Calculated properties

Calculations on MgCdTe2 in R3m (+1.5% biaxial strain in the (0001) plane, other dimensions held) with PBEsol yield a min. optical phonon freq. at Γ (imag. as negative) of 33.83 cm⁻¹. With PBEsol, we obtain for MgZn3O4 in Cm (remark: without LO-TO splitting) a highest phonon wavenumber at q = 0 (without LO–TO splitting) of 544 cm⁻¹. Calculations on InGaZnO$_{4}$ in R3m (-2% biaxial strain parallel to (0001)) with CHGNet 0.3.0 (machine-learned potential) yield a strain energy per atom of 6.584 meV atom⁻¹ and an average in-plane stress (σ$_{xx}$ + σ$_{yy}$)/2 (tensile > 0) of -4.563 GPa. With PBE, we obtain for AgAlO$_{2}$ in R3m (under 3 GPa pressure) a conduction-band effective mass of 0.32 mₑ. With PBE, we obtain for Fe$_{3}$Co$_{3}$Ga$_{2}$C in P4mm (under 6 GPa pressure) an average DOS within approximately ±0.2 eV of the Fermi level of 0.678 states/eV per atom, a DOS spin polarization near E$_{F}$ of -65.27 % and a maximum local spin moment of 2.235 μ_B. Calculations on BaAuFeAs$_{2}$ in F222 with RPBE (remark: doubtful: it includes the strain energy of another functional's geometry) yield a formation energy of -0.50 eV per atom. With PET-OMAD-S (machine-learned potential), we obtain for A15 V3Ge in Pm-3n (+2% uniaxial strain along [111]) an average volume per atom of 13.1 Å³/atom. Experiment gives unstrained V3Ge (Pm-3n) a volume of 13.69 Å³/atom (diffraction). With PBE0, we obtain for Si$_{3}$Ge$_{2}$Sn in Imm2 a calculated minimum direct band gap of 1.609 eV. With PBEsol, we obtain for Nb$_{3}$WO$_{8}$ in C2/m (-1.5% [010] uniaxial strain) a d$_{max}$ from O to its first coordination shell of 2.075 angstrom and a mean lateral strain ε$_{lat}$ of 0.408 %. With PBEsol, we obtain for layered LiTiO$_{2}$ in R$\bar{3}$m (+1.6% [1$\bar{1}$00] uniaxial strain) a mean lateral strain ε$_{lat}$ of -0.333 %. Calculations on Rb4Ca3CdCl12 in Im-3m (-0.75% uniaxial strain along [001]) with PET-MAD-S 1.6 (machine-learned potential) yield an average volume per atom of 30.1 Å³/atom. With PBE+U, we obtain for Bi$_{5}$FeTi$_{3}$O$_{15}$ in Cm a maximum local spin moment of 4.330 μ_B. Calculations on Ba$_{2}$SrHf$_{3}$O$_{9}$ in P$\bar{3}$m1 with WC yield a conduction-band effective mass of 0.46 mₑ. Calculations on ordered AlTe$_{0.25}$Se$_{0.5}$S$_{0.25}$ in P3m1 with PBE+D3(BJ) (remark: without LO-TO splitting) yield a highest phonon wavenumber at q = 0 (without LO–TO splitting) of 462 cm⁻¹. With PBEsol, we obtain for Ba$_{2}$FeNbO$_{6}$ in P4/mmm (uniaxial ε_[100] = +3%, ε$_{⊥}$ = 0) (remark: not the ground state) an average DOS within approximately ±0.2 eV of the Fermi level of 0.264 states/eV per atom, a DOS spin polarization near E$_{F}$ of -42.65 %, a maximum local spin moment of 3.438 μ_B, a strain energy per atom of 9.492 meV atom⁻¹ and a uniaxial stress (+ tensile, − compressive) of 7.839 GPa. With PBE, we obtain for B2 CoFe in Pm-3m (at 3 GPa) an average volume per atom of 11.4 Å³/atom. As measured, CoFe (Pm-3m) at ambient pressure has a volume of 11.66 Å³/atom (diffraction). With PBEsol, we obtain for NiFe in C2/m (-0.75% biaxial strain in the (001) plane) a d$_{max}$ from Fe to its first coordination shell of 2.529 angstrom and a lattice strain perpendicular to the (001) planes of 0.708 %. Calculations on Sn4SSe2Te in C2/m with PBEsol yield an average of the 6 shortest interatomic distances from the Sn site of 2.990 angstrom. Calculations on AgGaSeTe in R3m with PBE+D3(BJ) yield an average volume per atom of 24.5 Å³/atom. Calculations on Be2Cr in Fd-3m (at 9 GPa) with SevenNet-l3i5 (machine-learned potential) yield a VRH shear modulus G of 51.12 GPa, a modulus of elasticity (Hill average) of 144.1 GPa, an elastic stiffness constant C$_{11}$ of 425.6 GPa, an elastic stiffness constant C$_{12}$ of 184.6 GPa and an elastic stiffness constant C$_{44}$ of 26.29 GPa. Calculations on a sheet of HgGeCl$_{6}$ with PBE+SOC (remark: doubtful: it includes the strain energy of another functional's geometry) yield a formation energy of -0.80 eV per atom. Calculations on GeSi$_{2}$N$_{4}$ in P2$_{1}$/m (uniaxial ε_[010] = +2%, ε$_{⊥}$ = 0) with PBEsol yield a hole effective mass m$_{h}$* harmonically averaged over directions of 1.074 mₑ and a uniaxial stress (+ tensile, − compressive) of 9.265 GPa. Calculations on HfPdSe$_{4}$ in P2/m ((100) plane strained biaxially by +3%, remaining dimensions unchanged) with PBE (remark: doubtful) yield an average DOS within approximately ±0.2 eV of the Fermi level of 0.204 states/eV per atom. Calculations on tetragonal perovskite BaTiO$_{3}$ (+1.5% biaxial strain parallel to (001)) with PBEsol yield a strain energy per atom of 5.760 meV atom⁻¹ and an average in-plane stress (σ$_{xx}$ + σ$_{yy}$)/2 (tensile > 0) of 4.641 GPa.